We ran SevenNet-l3i5 (machine-learned potential) on NaGaGeO4 in I-4, tetragonal and found that its arithmetic mean of the Voigt and Reuss shear moduli is 23.85 GPa, its modulus of elasticity (Hill average) is 61.68 GPa, its C11 is 87.63 GPa, its C12 is 32.32 GPa, its C13 is 40.51 GPa and its C33 is 54.51 GPa. We ran sX-LDA on Li2PbF6 in P-31m, trigonal and found that its calculated band-gap energy is 5.98 eV. When Ga3AlBP5 in R3m, rhombohedral (-1.5% [11-20] uniaxial strain) is calculated with r²SCAN, the frequency of the lowest Γ-point optical mode (negative values denote imaginary frequencies) is 64.45 cm⁻¹. When AlPTe3Se in P1 is calculated with MS0, the calculated band-gap energy is 0.82 eV. When YRhPtAu in Pmmm, orthorhombic is calculated with r2SCAN+SOC, the ΔHf is -0.81 eV per atom. Experiment gives ZnHOF (Pnma) a volume of 9.38 Å³/atom (diffraction). When ZnHOF in R3m, rhombohedral (input structure in space group R3m) is calculated with r2SCAN+D3(BJ)-ATM, the atomic volume is 10.0 A^3/atom. When K2Na2Mg3ZnP4 in Fmm2, orthorhombic is calculated with r²SCAN, the density is 2.357 g/cm^3, the average nearest-neighbor distance is 2.760 angstrom, the a-axis length is 8.603 angstrom, the lattice parameter b is 8.621 angstrom, the c lattice constant is 14.68 angstrom and the mean Mg–neighbor distance (4 nearest neighbors) is 2.594 angstrom. When K2AcYSe4 in P2/m is calculated with r²SCAN, the atomic volume is 31.9 A^3/atom. When InAl4N2As3 in R3m, rhombohedral is calculated with PET-OMat-S (machine-learned potential), the arithmetic mean of the Voigt and Reuss shear moduli is 32.30 GPa, the modulus of elasticity (Hill average) is 85.66 GPa, the C11 is 119.1 GPa, the C12 is 67.28 GPa, the C13 is 47.51 GPa and the C33 is 179.6 GPa. We ran r²SCAN on ZnMg3S3Se in R3m (remark: without LO-TO splitting) and found that its highest phonon wavenumber at q = 0 (without LO–TO splitting) is 397 cm⁻¹. We ran HSE06 on YZr4O9 in P1 (at 7.5 GPa) and found that its density of electronic states g(E) within roughly 0.4 eV on either side of the Fermi level is 0.174 states/eV per atom. We ran OFR2 on HfNbCSn in P6_3mc, hexagonal (remark: doubtful: it includes the strain energy of another functional's geometry) and found that its ΔHf is -0.69 eV per atom.